First-principles data

orthorhombic CsMgAlF6 in Imma, temperature: 300
functional: PET-MAD, anharmonic (SCPH), static frequency at 300 K, on a structure that the potential relaxed and DFT didn't
static frequency of the lowest optical mode at Γ at 300 K by SCPH in a learned potential: 61 cm⁻¹

Ba(SeH)2 in P-1
functional: r²SCAN
electronic permittivity by r2SCAN: 3.78

orthorhombic HgCl2 in Pnma
functional: the Bethe-Salpeter equation (on r2SCAN's bands)
height of the lowest singlet exciton above the lowest triplet: 342.3 meV
binding energy of the lowest singlet exciton by the Bethe-Salpeter equation: 0.685 eV
height of the first bright exciton above the lowest singlet: 359 meV

rhombohedral Ga3O3(AsO4) in R3m
functional: HSE
theoretical least direct gap: 4.74 eV
density: 5.16 g/cm³
energy above competing phases: 25 meV/atom

RbSrCo2O4 in I-4
functional: r2SCAN+U
density: 4.96 g/cm³
energy above competing phases: 81 meV/atom

half-Heusler DyNiSb
functional: r²SCAN
lattice thermal conductivity in its best direction at 300 K by the Boltzmann equation in r2SCAN: 9.32 W/(m K)
free path beyond which half of the heat is carried at 300 K by the Boltzmann equation in r2SCAN: 31.2 nm
mean lattice thermal conductivity with one isotope of each element at 300 K by the Boltzmann equation in r2SCAN: 9.59 W/(m K)
share of the heat-carrying phonons' scattering that is by four-phonon collisions at 300 K by the Boltzmann equation in r2SCAN: 8 %

tetragonal Zn2SiS4 in I-4
functional: HSE
theoretical band gap: 3.8 eV

monoclinic BaTeF6 in Pm
functional: r²SCAN
density: 4.84 g/cm³
cohesive energy: 4.16 eV/atom

cubic LiAlSi in F-43m
functional: HSE
theoretical band gap: 0.5 eV

ThNF in P-3m1
functional: HSE
theoretical least direct gap: 3.34 eV
observed: ThNF (R-3m): band gap 3.0 eV (approximate experimental value)

CsCl-type HfOs
functional: r²SCAN
resistivity at 300 K: 4 μΩ cm

orthorhombic Os2Rh in Cmcm, wavelength: 633, thickness: 10
functional: r²SCAN
chroma C*: 1
share of sunlight that a flat surface absorbs: 30 %
share of daylight that a film 10 nm thick passes: 9 %
width of the hyperbolic range of photon energy: 0.00 eV

trigonal Ca2GaSeBr5 in P3m1
functional: r2SCAN+rVV10
density-of-states mass of the electrons: 0.46 mₑ
electron mass in the lightest direction: 0.17 mₑ
electrons' distance to the next band at their edge: 3.30 eV
density-of-states mass of the holes: 5.03 mₑ
hole mass in the lightest direction: 2.46 mₑ
holes' distance to the next band at their edge: 0.00 eV

Tl2SeO3 in P321
functional: r2SCAN+rVV10
density-of-states mass of the electrons: 2.74 mₑ
electron mass in the lightest direction: 0.72 mₑ
electron mass in the heaviest direction: 1.05 mₑ
electrons' distance to the next band at their edge: 0.68 eV
density-of-states mass of the holes: 1.02 mₑ
hole mass in the lightest direction: 0.36 mₑ

triclinic PtRhSeBr5 in P-1
functional: r2SCAN+rVV10
hole mass in the heaviest direction: 8.08 mₑ
holes' distance to the next band at their edge: 0.31 eV
electrons' least distance to the next band, among the states near their edge: 0.03 eV
holes' least distance to the next band, among the states near their edge: 0.11 eV
electron mass in the lightest direction within the layers: 0.56 mₑ
ratio of the heaviest to the lightest electron mass within the layers: 4.1

monoclinic CaPa2N4 in P2/m
functional: r²SCAN
net moment: 0.0 μB per atom

tetragonal RbCl5 in I4/mmm
functional: r2SCAN+rVV10
density: 2.33 g/cm³
energy above competing phases: 46 meV/atom
cohesive energy: 2.12 eV/atom

SrAsH in Cmcm
functional: isotropic Eliashberg theory in PBEsol
superconducting temperature by isotropic Eliashberg theory: 3.8 K

tetragonal CsNaS in P4/nmm
functional: r2SCAN+rVV10
remark: without LO-TO splitting
top optical phonon: 223 cm⁻¹

tetragonal HfTiCu in I4mm
functional: r2SCAN+rVV10
energy of formation: -0.1 eV per atom

cubic LiCaRhH6 in F-43m
functional: r²SCAN
net moment: 0.0 μB per atom

hexagonal RbNa2Bi in P6_3/mmc
functional: r2SCAN+rVV10
density: 3.70 g/cm³
energy above competing phases: 114 meV/atom
cohesive energy: 1.80 eV/atom
states at Fermi level: 0.01 per eV per atom

Cd2AsCl2 in C2/m
functional: r²SCAN
least direct gap in r2SCAN, from whose bands the model starts: 2.44 eV

rhombohedral Sb2Se2S in R-3m
functional: HSE
theoretical band gap: 0.5 eV
observed: Sb2Se2S (alloy, Pnma): band gap 1.25 eV (nanostructure, optical absorption)